Computed values

LuHfTaO6 [Pmn21] by HSE06 → mean atomic volume 11.5 Å³/atom
Cs2AgSb [Cmcm, orthorhombic] by HSEsol → mean atomic volume 40.7 Å³/atom
Rb4PdC16Br6 [Cm] by r2SCAN+rVV10 → mean atomic volume 19.4 Å³/atom
Y2MgGeO6 [P2_1/c, monoclinic] by r2SCAN → mean atomic volume 10.9 Å³/atom
ScZr2Ge2 [P4/mbm] by r2SCAN → mean atomic volume 19.6 Å³/atom
WC-type ZrS [P-6m2, hexagonal] by HSEsol → mean atomic volume 17.2 Å³/atom; vs measured: ZrS (P4/nmm): volume = 19.88 Å³/atom (diffraction)
Os7Ir2Cu [P-6m2, hexagonal] by PBE → mean atomic volume 14.2 Å³/atom
Li2MgCoN2 [I-42d] by r2SCAN → mean atomic volume 9.6 Å³/atom